Calculated properties

1. ScSbO4 (P2/c): Boltzmann equation in r2SCAN proportion of κL due to wave-like phonon tunnelling at room temperature (Boltzmann equation, r2SCAN) 2.08 %, max/min LTC anisotropy at room temperature (DFT-r2SCAN + BTE) 1.25, r2SCAN BTE phonon thermal conductivity κph in the direction of poorest heat conduction at room temperature 14.47 W m⁻¹ K⁻¹, average phonon broadening relative to mode frequency at room temperature from the BTE with the r2SCAN functional 1.03 %, r2SCAN BTE lattice thermal conductivity at room temperature, averaged over x, y and z 15.90 W m⁻¹ K⁻¹
2. 27R-SiC: Boltzmann equation in r2SCAN proportion of κL due to wave-like phonon tunnelling at room temperature (Boltzmann equation, r2SCAN) 0.38 %, max/min LTC anisotropy at room temperature (DFT-r2SCAN + BTE) 1.32, r2SCAN BTE phonon thermal conductivity κph in the direction of poorest heat conduction at room temperature 302.85 W m⁻¹ K⁻¹, average phonon broadening relative to mode frequency at room temperature from the BTE with the r2SCAN functional 0.13 %, average κL (r2SCAN, 300 K) 366.86 W m⁻¹ K⁻¹ [experiment: SiC (6H, P63mc): thermal conductivity 4.9 W/(cm K) (298 K)]
3. Sn₂Be₃P₄Se (P1, No. 1): Boltzmann equation in r2SCAN proportion of κL due to wave-like phonon tunnelling at room temperature (Boltzmann equation, r2SCAN) 0.23 %, max/min LTC anisotropy at room temperature (DFT-r2SCAN + BTE) 1.17, r2SCAN BTE phonon thermal conductivity κph in the direction of poorest heat conduction at room temperature 21.11 W m⁻¹ K⁻¹, average phonon broadening relative to mode frequency at room temperature from the BTE with the r2SCAN functional 0.52 %, r2SCAN BTE lattice thermal conductivity at room temperature, averaged over x, y and z 22.48 W m⁻¹ K⁻¹, average lattice thermal conductivity at room temperature for a grain size of 20 nm (r2SCAN) 2.45 W m⁻¹ K⁻¹
4. Mg₇Ge₂Bi₂ (P4̄m2, No. 115): Boltzmann equation in r2SCAN proportion of κL due to wave-like phonon tunnelling at room temperature (Boltzmann equation, r2SCAN) 9.05 %, max/min LTC anisotropy at room temperature (DFT-r2SCAN + BTE) 2.49, r2SCAN BTE phonon thermal conductivity κph in the direction of poorest heat conduction at room temperature 1.18 W m⁻¹ K⁻¹, average phonon broadening relative to mode frequency at room temperature from the BTE with the r2SCAN functional 2.21 %, average κL (r2SCAN, 300 K) 2.35 W m⁻¹ K⁻¹
5. WSe2 (P63/mmc): Boltzmann equation in r2SCAN+rVV10 (remark: relaxed again to a volume 9% larger than its try's) proportion of κL due to wave-like phonon tunnelling at room temperature (Boltzmann equation, r2SCAN) 0.08 %, max/min LTC anisotropy at room temperature (DFT-r2SCAN + BTE) 21.54, r2SCAN BTE phonon thermal conductivity κph in the direction of poorest heat conduction at room temperature 2.67 W m⁻¹ K⁻¹, average phonon broadening relative to mode frequency at room temperature from the BTE with the r2SCAN functional 0.21 %, isotropically averaged lattice contribution to the thermal conductivity at room temperature (vdW-corrected r2SCAN) 39.3 W m⁻¹ K⁻¹ [experiment: thermal conductivity 2.2 W/(m K) (along c, 295 K, time-domain thermoreflectance)]
6. BeGaBO4 (R-3): Boltzmann equation in r2SCAN proportion of κL due to wave-like phonon tunnelling at room temperature (Boltzmann equation, r2SCAN) 4.19 %, max/min LTC anisotropy at room temperature (DFT-r2SCAN + BTE) 1.48, r2SCAN BTE phonon thermal conductivity κph in the direction of poorest heat conduction at room temperature 11.81 W m⁻¹ K⁻¹, average phonon broadening relative to mode frequency at room temperature from the BTE with the r2SCAN functional 0.71 %, r2SCAN BTE lattice thermal conductivity at room temperature, averaged over x, y and z 13.72 W m⁻¹ K⁻¹
7. ScGeSbTe₄ (P2₁/m, No. 11): Boltzmann equation in r2SCAN+rVV10 proportion of κL due to wave-like phonon tunnelling at room temperature (Boltzmann equation, r2SCAN) 5.00 %, max/min LTC anisotropy at room temperature (DFT-r2SCAN + BTE) 5.14, r2SCAN BTE phonon thermal conductivity κph in the direction of poorest heat conduction at room temperature 0.66 W m⁻¹ K⁻¹, average phonon broadening relative to mode frequency at room temperature from the BTE with the r2SCAN functional 1.40 %, r2SCAN BTE lattice thermal conductivity at room temperature, averaged over x, y and z 2.37 W m⁻¹ K⁻¹
8. layered perovskite Ti₂La₂O₇ (P2₁, No. 4): Boltzmann equation in r2SCAN proportion of κL due to wave-like phonon tunnelling at room temperature (Boltzmann equation, r2SCAN) 46.59 %, maximum-to-minimum directional phonon thermal conductivity ratio at room temperature from the r²SCAN functional 2.1, minimum over directions of the r2SCAN lattice thermal conductivity (LTC) at room temperature 1.11 W m⁻¹ K⁻¹, r2SCAN average phonon linewidth-to-frequency ratio at room temperature 3.7 %, r2SCAN BTE lattice thermal conductivity at room temperature, averaged over x, y and z 1.86 W m⁻¹ K⁻¹
9. Ru2TiGe (P4/mmm): Boltzmann equation in r2SCAN proportion of κL due to wave-like phonon tunnelling at room temperature (Boltzmann equation, r2SCAN) 1.00 %, average phonon broadening relative to mode frequency at room temperature from the BTE with the r2SCAN functional 0.60 %
10. Ta₂Zn₄O₉ (P3̄c1, No. 165): Boltzmann equation in r2SCAN proportion of κL due to wave-like phonon tunnelling at room temperature (Boltzmann equation, r2SCAN) 22.51 %, max/min LTC anisotropy at room temperature (DFT-r2SCAN + BTE) 1.06, r2SCAN BTE phonon thermal conductivity κph in the direction of poorest heat conduction at room temperature 2.91 W m⁻¹ K⁻¹, average phonon broadening relative to mode frequency at room temperature from the BTE with the r2SCAN functional 4.46 %, average κL (r2SCAN, 300 K) 3 W m⁻¹ K⁻¹
11. Cd₃HgGeTe₆ (C2, No. 5): Boltzmann equation in r2SCAN proportion of κL due to wave-like phonon tunnelling at room temperature (Boltzmann equation, r2SCAN) 6.63 %, max/min LTC anisotropy at room temperature (DFT-r2SCAN + BTE) 1.48, r2SCAN BTE phonon thermal conductivity κph in the direction of poorest heat conduction at room temperature 0.82 W m⁻¹ K⁻¹, average phonon broadening relative to mode frequency at room temperature from the BTE with the r2SCAN functional 2.62 %, average κL (r2SCAN, 300 K) 1.07 W m⁻¹ K⁻¹
12. Be₃ZnTe₄ (P4̄3m, No. 215): Boltzmann equation in r2SCAN proportion of κL due to wave-like phonon tunnelling at room temperature (Boltzmann equation, r2SCAN) 0.72 %, max/min LTC anisotropy at room temperature (DFT-r2SCAN + BTE) 1.00, r2SCAN BTE phonon thermal conductivity κph in the direction of poorest heat conduction at room temperature 24.18 W m⁻¹ K⁻¹, average phonon broadening relative to mode frequency at room temperature from the BTE with the r2SCAN functional 0.46 %, average κL (r2SCAN, 300 K) 24.2 W m⁻¹ K⁻¹
13. WAuCuTe₄ (Ama2, No. 40): Boltzmann equation in r2SCAN+rVV10 proportion of κL due to wave-like phonon tunnelling at room temperature (Boltzmann equation, r2SCAN) 2.46 %, max/min LTC anisotropy at room temperature (DFT-r2SCAN + BTE) 2.51, r2SCAN BTE phonon thermal conductivity κph in the direction of poorest heat conduction at room temperature 1.02 W m⁻¹ K⁻¹, average phonon broadening relative to mode frequency at room temperature from the BTE with the r2SCAN functional 1.55 %, r2SCAN BTE lattice thermal conductivity at room temperature, averaged over x, y and z 1.97 W m⁻¹ K⁻¹
14. In₇As₅S₃ (P3m1, No. 156): Boltzmann equation in r2SCAN+rVV10 proportion of κL due to wave-like phonon tunnelling at room temperature (Boltzmann equation, r2SCAN) 6.54 %, average phonon broadening relative to mode frequency at room temperature from the BTE with the r2SCAN functional 3.93 %
15. chalcopyrite ZnGeSb₂: Boltzmann equation in r2SCAN+rVV10 proportion of κL due to wave-like phonon tunnelling at room temperature (Boltzmann equation, r2SCAN) 0.84 %, max/min LTC anisotropy at room temperature (DFT-r2SCAN + BTE) 1.04, r2SCAN BTE phonon thermal conductivity κph in the direction of poorest heat conduction at room temperature 16.29 W m⁻¹ K⁻¹, average phonon broadening relative to mode frequency at room temperature from the BTE with the r2SCAN functional 0.63 %, isotropically averaged lattice contribution to the thermal conductivity at room temperature (vdW-corrected r2SCAN) 16.71 W m⁻¹ K⁻¹
16. bornhardtite (Co₃Se₄): Boltzmann equation in r2SCAN proportion of κL due to wave-like phonon tunnelling at room temperature (Boltzmann equation, r2SCAN) 1.93 %, r2SCAN average phonon linewidth-to-frequency ratio at room temperature 0.4 %
17. ZnGeN₂ (Pna2₁, No. 33): Boltzmann equation in r2SCAN proportion of κL due to wave-like phonon tunnelling at room temperature (Boltzmann equation, r2SCAN) 1.02 %, max/min LTC anisotropy at room temperature (DFT-r2SCAN + BTE) 1.25, r2SCAN BTE phonon thermal conductivity κph in the direction of poorest heat conduction at room temperature 52.36 W m⁻¹ K⁻¹, average phonon broadening relative to mode frequency at room temperature from the BTE with the r2SCAN functional 0.66 %, r2SCAN BTE lattice thermal conductivity at room temperature, averaged over x, y and z 57.63 W m⁻¹ K⁻¹, average lattice thermal conductivity at room temperature for a grain size of 20 nm (r2SCAN) 5.9 W m⁻¹ K⁻¹
18. Si2Te3 (P6122): Boltzmann equation in r2SCAN+rVV10 (remark: relaxed again to an a axis 8% shorter than its try's) proportion of κL due to wave-like phonon tunnelling at room temperature (Boltzmann equation, r2SCAN) 19.00 %, average phonon broadening relative to mode frequency at room temperature from the BTE with the r2SCAN functional 1.40 %
19. WSiP₃ (P6₃/mmc, No. 194): Boltzmann equation in r2SCAN+rVV10 proportion of κL due to wave-like phonon tunnelling at room temperature (Boltzmann equation, r2SCAN) 0.00 %, average frequency-normalised phonon broadening at room temperature from r2SCAN including dispersion interactions 0.2 %
20. scheelite-type VLuO₄: Boltzmann equation in r2SCAN proportion of κL due to wave-like phonon tunnelling at room temperature (Boltzmann equation, r2SCAN) 5.74 %, max/min LTC anisotropy at room temperature (DFT-r2SCAN + BTE) 1.24, r2SCAN BTE phonon thermal conductivity κph in the direction of poorest heat conduction at room temperature 5.42 W m⁻¹ K⁻¹, average phonon broadening relative to mode frequency at room temperature from the BTE with the r2SCAN functional 1.81 %, r2SCAN BTE lattice thermal conductivity at room temperature, averaged over x, y and z 6.29 W m⁻¹ K⁻¹ [experiment: VLuO4 (zircon type, I41/amd): thermal conductivity 7.96 W/(m K) (along a)]
21. MgBe2S3 (R3m): Boltzmann equation in r2SCAN+rVV10 proportion of κL due to wave-like phonon tunnelling at room temperature (Boltzmann equation, r2SCAN) 2.40 %, max/min LTC anisotropy at room temperature (DFT-r2SCAN + BTE) 2.33, lowest directional κL at room temperature (r2SCAN+vdW) 4.30 W m⁻¹ K⁻¹, average phonon broadening relative to mode frequency at room temperature from the BTE with the r2SCAN functional 1.57 %, r2SCAN BTE lattice thermal conductivity at room temperature, averaged over x, y and z 8.09 W m⁻¹ K⁻¹
22. Ga₂InN₃ (Cc, No. 9): Boltzmann equation in r2SCAN+rVV10 proportion of κL due to wave-like phonon tunnelling at room temperature (Boltzmann equation, r2SCAN) 0.15 %, max/min LTC anisotropy at room temperature (DFT-r2SCAN + BTE) 1.08, r2SCAN BTE phonon thermal conductivity κph in the direction of poorest heat conduction at room temperature 62.37 W m⁻¹ K⁻¹, average phonon broadening relative to mode frequency at room temperature from the BTE with the r2SCAN functional 0.25 %, isotropically averaged lattice contribution to the thermal conductivity at room temperature (vdW-corrected r2SCAN) 64.7 W m⁻¹ K⁻¹
23. ZnHgSe₂ (P3₂21, No. 154): Boltzmann equation in r2SCAN+rVV10 proportion of κL due to wave-like phonon tunnelling at room temperature (Boltzmann equation, r2SCAN) 9.80 %, max/min LTC anisotropy at room temperature (DFT-r2SCAN + BTE) 1.39, r2SCAN BTE phonon thermal conductivity κph in the direction of poorest heat conduction at room temperature 1.13 W m⁻¹ K⁻¹, average phonon broadening relative to mode frequency at room temperature from the BTE with the r2SCAN functional 2.73 %, isotropically averaged lattice contribution to the thermal conductivity at room temperature (vdW-corrected r2SCAN) 1.42 W m⁻¹ K⁻¹
24. CoBO₃ (P3̄1c, No. 163): Boltzmann equation in r2SCAN proportion of κL due to wave-like phonon tunnelling at room temperature (Boltzmann equation, r2SCAN) 0.98 %, max/min LTC anisotropy at room temperature (DFT-r2SCAN + BTE) 1.16, minimum over directions of the r2SCAN lattice thermal conductivity (LTC) at room temperature 46.7 W m⁻¹ K⁻¹, average phonon broadening relative to mode frequency at room temperature from the BTE with the r2SCAN functional 0.49 %, r2SCAN BTE lattice thermal conductivity at room temperature, averaged over x, y and z 51.85 W m⁻¹ K⁻¹
25. CaAlSiO4F (C2/c): Boltzmann equation in r2SCAN proportion of κL due to wave-like phonon tunnelling at room temperature (Boltzmann equation, r2SCAN) 8.92 %, max/min LTC anisotropy at room temperature (DFT-r2SCAN + BTE) 1.64, r2SCAN BTE phonon thermal conductivity κph in the direction of poorest heat conduction at room temperature 5.70 W m⁻¹ K⁻¹, average phonon broadening relative to mode frequency at room temperature from the BTE with the r2SCAN functional 1.81 %, average κL (r2SCAN, 300 K) 7.38 W m⁻¹ K⁻¹
26. Pt₃CaO₆ (Immm, No. 71): Boltzmann equation in r2SCAN proportion of κL due to wave-like phonon tunnelling at room temperature (Boltzmann equation, r2SCAN) 1.14 %, average phonon broadening relative to mode frequency at room temperature from the BTE with the r2SCAN functional 0.87 %
27. Be2GeO4 (Pnnm): Boltzmann equation in r2SCAN proportion of κL due to wave-like phonon tunnelling at room temperature (Boltzmann equation, r2SCAN) 2.32 %, max/min LTC anisotropy at room temperature (DFT-r2SCAN + BTE) 2.80, r2SCAN BTE phonon thermal conductivity κph in the direction of poorest heat conduction at room temperature 14.41 W m⁻¹ K⁻¹, average phonon broadening relative to mode frequency at room temperature from the BTE with the r2SCAN functional 1.67 %, r2SCAN BTE lattice thermal conductivity at room temperature, averaged over x, y and z 23.89 W m⁻¹ K⁻¹
28. YF₃ (P3̄c1, No. 165): Boltzmann equation in r2SCAN proportion of κL due to wave-like phonon tunnelling at room temperature (Boltzmann equation, r2SCAN) 43.07 %, max/min LTC anisotropy at room temperature (DFT-r2SCAN + BTE) 1.00, r2SCAN BTE phonon thermal conductivity κph in the direction of poorest heat conduction at room temperature 2.03 W m⁻¹ K⁻¹, average phonon broadening relative to mode frequency at room temperature from the BTE with the r2SCAN functional 6.54 %, average κL (r2SCAN, 300 K) 2 W m⁻¹ K⁻¹
29. Al2Si2O7 (Fdd2): Boltzmann equation in r2SCAN proportion of κL due to wave-like phonon tunnelling at room temperature (Boltzmann equation, r2SCAN) 3.24 %, max/min LTC anisotropy at room temperature (DFT-r2SCAN + BTE) 1.43, minimum over directions of the r2SCAN lattice thermal conductivity (LTC) at room temperature 18.3 W m⁻¹ K⁻¹, average phonon broadening relative to mode frequency at room temperature from the BTE with the r2SCAN functional 0.82 %, r2SCAN BTE lattice thermal conductivity at room temperature, averaged over x, y and z 21.74 W m⁻¹ K⁻¹
30. ZnInPS (R3m): Boltzmann equation in r2SCAN proportion of κL due to wave-like phonon tunnelling at room temperature (Boltzmann equation, r2SCAN) 0.54 %, max/min LTC anisotropy at room temperature (DFT-r2SCAN + BTE) 1.22, r2SCAN BTE phonon thermal conductivity κph in the direction of poorest heat conduction at room temperature 12.39 W m⁻¹ K⁻¹, average phonon broadening relative to mode frequency at room temperature from the BTE with the r2SCAN functional 2.01 %, r2SCAN BTE lattice thermal conductivity at room temperature, averaged over x, y and z 13.32 W m⁻¹ K⁻¹, average lattice thermal conductivity at room temperature for a grain size of 20 nm (r2SCAN) 2.61 W m⁻¹ K⁻¹
31. Cs2CuVTe3S (P-1): Boltzmann equation in r2SCAN proportion of κL due to wave-like phonon tunnelling at room temperature (Boltzmann equation, r2SCAN) 47.08 %, max/min LTC anisotropy at room temperature (DFT-r2SCAN + BTE) 2.50, r2SCAN BTE phonon thermal conductivity κph in the direction of poorest heat conduction at room temperature 0.16 W m⁻¹ K⁻¹, average phonon broadening relative to mode frequency at room temperature from the BTE with the r2SCAN functional 6.40 %, average κL (r2SCAN, 300 K) 0.25 W m⁻¹ K⁻¹
32. Zn2SiO4-III (Pnma): Boltzmann equation in r2SCAN proportion of κL due to wave-like phonon tunnelling at room temperature (Boltzmann equation, r2SCAN) 1.93 %, max/min LTC anisotropy at room temperature (DFT-r2SCAN + BTE) 1.43, r2SCAN BTE phonon thermal conductivity κph in the direction of poorest heat conduction at room temperature 8.90 W m⁻¹ K⁻¹, average phonon broadening relative to mode frequency at room temperature from the BTE with the r2SCAN functional 1.25 %, average κL (r2SCAN, 300 K) 11.4 W m⁻¹ K⁻¹